MgTe [P42/mnm] by HSEsol => V/N 35 A^3/atom [experimental value: MgTe (P63mc): volume = 32.42 Å³/atom (diffraction)]
B4BaIr4 [P42/n] by PBE => calculated density 12.89 g/cm³, signed distance to the hull of all other phases (positive above) -12 meV/atom, cohesion energy 6.64 eV/atom, DOS(EF) 0.52 per eV per atom
Ba3O4Sr [Pm-3m] by DD-r2SCANH with spin-orbit coupling => calculated bandgap 4.4 eV
Be2Ni4TiV [P4/mmm] by r²SCAN => magnetic moment per atom 0.0 μB per atom
Ba2Cl3Te [I4/mmm] by r²SCAN => V/N 35 A^3/atom
Cu3O4V [I-42m] by HSE06 => calculated smallest direct gap 2.00 eV [experimental value: optical gap = 1.17 eV (roughly, at an unstated temperature, by diffuse reflectance, on a powder)]
AlSe [P63/mmc] by r2SCAN+rVV10 => magnetic moment per atom 0.0 μB per atom
Co2MoGa [Fm-3m] by r²SCAN => bulk modulus K 223 GPa